DFT results

MnRh (Pm-3m) by DFT (r2SCAN) => shear modulus 66 GPa, elastic modulus 175 GPa
Ta2MnAl3 (Cmcm, No. 63) by DFT (r2SCAN) => shear modulus 116 GPa, elastic modulus 281 GPa
Y5Ru19P12 (P-62m, No. 189) by DFT (r2SCAN) => bulk modulus B0 223 GPa
Li4Mn2Si3O10 (C2/c) by r2SCAN+U => mass density 3.02 g/cc, energy above the convex hull of competing phases 18 meV per atom
TiGeO4 (P2/c, No. 13) by DFT (r2SCAN) => magnetic moment per atom 0.00 μ_B/atom
(013)-oriented Tc2FeAl3 surface (Pmmm, No. 47) by DFT (r2SCAN) => work function Φ 4.62 eV
(331)-oriented LiCaSb surface (F-43m, No. 216) by DFT (r2SCAN) => surface energy 0.55 J/m²
antifluorite rubidium selenide by DFT (r2SCAN) => mass density 3.18 g/cc, energy above the convex hull of competing phases -180 meV per atom, cohesive energy 2.60 eV per atom; vs observed: density = 3.22 g/cm³ (cubic, 298 K), cohesive energy = 2.78 eV per atom (heats of formation)
Ti3AlB4 (Pmmm, No. 47) by DFT (r2SCAN) => volume per atom 10.2 Å³ per atom
BeAl2S4 (I-42m, No. 121) by DFT (r2SCAN) => bulk modulus B0 62 GPa
Ag2BeSiTe4 (I-4), light: lamp, lifetime: 1, gap: G0W0, bands: semilocal by AMSET (on r2SCAN's bands) => electron mobility in the cell 218.8 cm²/(V s), hole mobility (μh) of the cell's absorber 194.8 cm²/(V s)
SrAl2Se4 (C2/c, No. 15) by DFT (r2SCAN) => volume per atom 27.9 Å³ per atom
MnCo5Al4 (P4/mmm, No. 123) by DFT (r2SCAN) => shear modulus 123 GPa, elastic modulus 301 GPa
MgAu2SnS4 (P2, No. 3) by DFT (r2SCAN) => mass density 5.75 g/cc, energy above the convex hull of competing phases 105 meV per atom, cohesive energy 3.50 eV per atom
AgCuHgSnTe4 (I-4) by r2SCAN+rVV10 => magnetic moment per atom 0.00 μ_B/atom
rubidium telluride (Rb2Te) (P6_3/mmc, No. 194) by hybrid DFT (HSE06) => theoretical Eg (direct) 2.18 eV
NaBaBO3 (C2/m, No. 12) by r2SCAN+rVV10 => volume per atom 13.3 Å³ per atom; vs observed: volume = 13.52 Å³/atom (296 K, diffraction)
K2Li3GaO4 (Ibam, No. 72) by DFT (r2SCAN) => mass density 3.06 g/cc, cohesive energy 4.00 eV per atom
Ta2CrOs (Fm-3m, No. 225) by DFT (r2SCAN) => bulk modulus B0 276 GPa
(10-11)-oriented SrZn2As2 surface (P-3m1, No. 164) by DFT (r2SCAN) => surface energy 0.43 J/m²
Sc3MgC4 (Immm, No. 71) by DFT (r2SCAN) => mass density 3.55 g/cc, energy above the convex hull of competing phases 27 meV per atom, cohesive energy 5.98 eV per atom, N(EF) 0.24 per eV per atom
Cd2Pb2As3P (C2, No. 5) by r2SCAN+rVV10 => magnetic moment per atom 0.00 μ_B/atom
ZnTi3N2 (P6_3/mmc, No. 194) by DFT (r2SCAN) => shear modulus 118 GPa, elastic modulus 289 GPa
BaPd3P2 (C2/m, No. 12) by DFT (r2SCAN) => magnetic moment per atom 0.00 μ_B/atom